* Li₂ZnGaAlS₅ [C2, monoclinic]: HSE06 hybrid DFT theoretical bandgap energy 4.24 eV
* AgTa₄S₈ [P6₃mc, hexagonal]: r2SCAN meta-GGA theoretical bandgap energy 0.00 eV
* In₂ZrN₂ [P3̄m1, trigonal]: HSE06 hybrid DFT theoretical bandgap energy 0.00 eV
* Pb2O3 [R-3]: r2SCANh theoretical bandgap energy 2.88 eV
* Ba₄Mo₃Se₇ [Fm3̄m, cubic]: HSE06 hybrid DFT theoretical bandgap energy 1.49 eV
* La2Bi4O8Te [P4/mmm]: HSE06 with spin-orbit coupling theoretical bandgap energy 0.25 eV
* Sn9Sb6OSe2 [Cm]: r2SCAN meta-GGA theoretical bandgap energy 0.00 eV
* BaTe [P63/mmc]: HSE06 hybrid DFT theoretical bandgap energy 2.15 eV
* La₁₅AgO₂₄ [I4/m, tetragonal]: r2SCAN meta-GGA theoretical bandgap energy 1.51 eV
* Li2MgTi3O8 [P4332]: HSE06 hybrid DFT theoretical bandgap energy 4.63 eV
* delafossite AgScO2 [R-3m]: HSE06 hybrid DFT theoretical bandgap energy 3.54 eV; vs observed: optical gap = 3.8 eV (powder, diffuse reflectance)
* aluminum orthovanadate [Cmcm, orthorhombic]: r2SCAN meta-GGA theoretical bandgap energy 3.54 eV
* CuGaGeTe₄ [I4̄, tetragonal]: HSE06 hybrid DFT theoretical bandgap energy 0.79 eV
* K4Bi2H [P42/mbc]: HSE06 hybrid DFT theoretical bandgap energy 0.00 eV
* HP2O3 [P1], start: r²SCAN: GW (G0W0 from r2SCAN) theoretical bandgap energy 5.46 eV
* KNa₁₁Rh₆F₃₆ [P3, trigonal]: r2SCANh theoretical bandgap energy 1.69 eV
* Sr₇Sc₁₆TeSe₃₂ [P1̄, triclinic]: HSEsol theoretical bandgap energy 1.43 eV
* BaSi3O7 [Ama2]: r2SCAN meta-GGA theoretical bandgap energy 5.53 eV
* vanadyl arsenate [P4₂/mbc, tetragonal]: HSE06 hybrid DFT theoretical bandgap energy 3.88 eV
* AgTh₂Nb₃O₁₂ [C2/c, monoclinic]: HSE06 hybrid DFT theoretical bandgap energy 4.30 eV
* lanthanum oxide iodide [P4/nmm, tetragonal]: HSE06 hybrid DFT theoretical bandgap energy 4.70 eV; vs observed: optical gap = 4.82 eV (powder, diffuse reflectance edge)
* K₄NbAlAs₄ [I222, orthorhombic]: HSE06 hybrid DFT theoretical bandgap energy 1.23 eV
* monoclinic dibarium titanate: G0W0 with spin-orbit coupling theoretical bandgap energy 6.41 eV
* MgSiO3 [Pmma]: r2SCAN meta-GGA theoretical bandgap energy 4.77 eV; vs observed: MgSiO3 (enstatite, Pbca): band gap = 8.8 eV (300 K, normal-incidence specular reflectance)